First-principles data

Compound  Space group  Method  Remark  Formation energy [eV per atom]  lab value
3C-SiC  F-43m  PBEsol  -  -0.27  formation enthalpy -73.1 kJ/mol (give or take 0.033, at 298 K)
F6 Li1 Nb1  R-3  PW91  -  -3.21  -
Al5 Cu3 Mn3 Zn1  P4mm  PET-OMat-S (machine-learned potential)  -  -0.23  -
Al3 Mn1 N1  P4/mmm  SevenNet-l3i5 (machine-learned potential)  doubtful: it relaxed to a cell whose proportions differ from the given one's by over 8%  -0.16  -
Al4 As4 Cd1 S1  R3m  r2SCAN  -  -0.68  -
Cd1 O6 Sn1 Zn4  R3  MS2  doubtful: it includes the strain energy of another functional's geometry  -1.32  -
C8 Ge1 Si7  P3m1  PBE  -  -0.18  -
Ga1 In3 Sb4  P3m1  PET-OMAD-S (machine-learned potential)  -  -0.07  -
LaYAl2O6  I-42m  PBE  -  -3.26  -
Cu2 Ge2 La1  I4/mmm  PBEsol  -  -0.60  -
Mn1 Ni2 Pt1  Pmm2  SevenNet-0 (machine-learned potential)  -  -0.10  -
Al1 C2 Ti3  P63/mmc  r2SCAN  -  -0.93  -